AlB2-type ScB2 by PET-OMAD-S (machine-learned potential) → elastic constant C44 169.7 GPa, Poisson's ratio (Hill average) 0.120, longitudinal speed of sound in a polycrystal 10.58 km/s, transverse speed of sound in a polycrystal 6.951 km/s, elastic Debye temperature 1058 K [observed: Debye temperature 1020 K (AlB2 type)]
diamond (C) by AM05 → volume 5.7 Å³ per atom [observed: volume 5.67 Å³/atom (303 K, diffraction)]
monoclinic BiTl2SbSe4 (space group C2/m), biaxial ε_∥ = -1%, (010) plane by CHGNet 0.3.0 (machine-learned potential) → volume 30.1 Å³ per atom
rhombohedral ordered Mg0.5Zn0.5Sn0.5Si0.5O3 (space group R3) by MACE-MPA-0 (machine-learned potential) → volume 10.4 Å³ per atom
monoclinic VTaO5 (space group P21/m), at p = 4.5 GPa by r²SCAN → hole mass (harmonic mean over directions) 2.425 m_e
In2GaAlSb4 (space group Pm) by GGA-PBEsol → lowest optical phonon at the zone centre (negative if imaginary) 35.47 cm⁻¹
tetragonal Li4PH (space group I41/a) by PW91 → mean electron mass 0.35 electron masses
rhombohedral BaTiO3 (space group R3m), -1% uniaxial strain along [0001] by rigid-ion Morse (force field) (remark: doubtful) → volume 12.7 Å³ per atom [observed: unstrained BaTiO3 (R3m): volume 12.84 Å³/atom (diffraction)]
orthorhombic Sn3Pb3STe5 (space group Pmmm) by vdW-DF-cx (remark: doubtful: it includes the strain energy of another functional's geometry) → energy of formation -0.36 eV per atom
trigonal ordered GeS1.5Se0.5 (space group P3m1), at the lattice parameters of Sn2S3Se by MACE-MPA-0+D3(BJ) (machine-learned potential) → lowest optical phonon at the zone centre (negative if imaginary) 18.53 cm⁻¹
orthorhombic Zr2CSi (space group Pmmn), at p = 12 GPa by GGA-PBE → lattice constant a 3.243 Å, lattice constant b 5.016 Å, lattice constant c 7.443 Å, density 6.104 g/cm³, mean distance to the nearest neighbour 2.334 Å, mean distance from the Zr site to its first shell of neighbours 2.349 Å
Sc2InAlN4 (space group R-3m) by PET-OMat-S+D3(BJ) (machine-learned potential) → energy of formation -1.30 eV per atom
FeSe, freestanding sheet, uniaxially strained by -2% along a shortest lattice vector by MACE-MPA-0 (machine-learned potential) (remark: without LO-TO splitting) → top optical phonon 281 cm⁻¹
hexagonal ordered TiW0.5Mo0.5Te4 (space group P-6m2), +1.6% [1-100] uniaxial strain by rev-vdW-DF2 → theoretical band gap 0.00 eV
Nb2CIn MAX phase by SevenNet-0 (machine-learned potential) (remark: without LO-TO splitting) → top optical phonon 586 cm⁻¹
tetragonal ordered Cd0.5Hg0.5O (space group P4/mmm) by r²SCAN → density of states within about 0.2 eV of the Fermi level 0.138 states/eV per atom
BaSrZr2O6 (space group Pmm2), +2.4% uniaxial strain along [001] by rigid-ion Morse (force field) (remark: doubtful) → volume 14.8 Å³ per atom
Ti2SiGeN4O2 (space group P1), +0.5% biaxial strain in the (001) plane by GGA-PBEsol → longest distance from Si to its first shell of neighbours 1.752 Å, strain normal to the (001) plane -0.470 %
monoclinic VCl2 (space group C2/m), (001)-plane biaxial strain: -3%, cell clamped out of plane by PBE+D3(BJ) (remark: doubtful) → mean electron mass 1.55 electron masses
trigonal BAl2As3 (space group P3m1) by PW91 → theoretical band gap 0.39 eV
monoclinic MnSi2O5 (space group C2/c), AFM stacking of FM (001) layers by PBEsol+U → net moment 0.00 μB per atom
hexagonal GeC (space group P63/mmc) by LDA (VWN) → theoretical band gap 0.37 eV
rhombohedral Zr3Ge3N8 (space group R3) by r²SCAN → theoretical smallest direct gap 2.701 eV
Ta2W3C2N3 (space group P3m1), +1% biaxial strain in the (0001) plane by PET-OMAD-S (machine-learned potential) → volume 10.6 Å³ per atom